Calculations on orthorhombic ordered Ga0.5Al0.5P0.5Sb0.5 (Pmm2, No. 25) (+1% biaxial strain in the (010) plane) with r2SCAN yield a volume of 25 A^3/atom.
With mBJ+SOC, we obtain for tetragonal KLaSn2O6 (P4/mmm, No. 123) a computed direct band gap of 3.686 eV.
Calculations on tetragonal KCr2As2 (I4/mmm, No. 139) with PBE yield an enthalpy of formation of -0.2 eV per atom.
Calculations on trigonal ordered Mg0.5Cd0.25Zn0.25Te (P3m1, No. 156) (P3m1 order with 20% unlike pairs) with PBEsol yield a lattice parameter a of 4.488 Å, a lattice parameter c of 14.78 Å, a mass density of 4.747 g/cm³ and a mean distance to the closest neighbouring atom of 2.730 Å.
Calculations on hexagonal Zn2Ga2O5 (P6_3/mmc, No. 194) with r2SCAN yield a computed direct band gap of 1.472 eV.
With GW (G0W0 from PBE), we obtain for tetragonal KLiSe (P4/nmm, No. 129) a computed bandgap energy of 4.3 eV.
With LDA, we obtain for CuAu-I Ga0.5Al0.5As (-1% uniaxial strain along [001]) a mean transverse normal strain of 0.331 %.
Experimentally, Mg0.5Zn0.5O (alloy, P63mc) has a band gap of 4.5 eV (film). With HSE06@PBE, we obtain for orthorhombic ordered Mg0.5Zn0.5O (Pmn2_1, No. 31) (at 10 GPa) a computed direct band gap of 3.918 eV.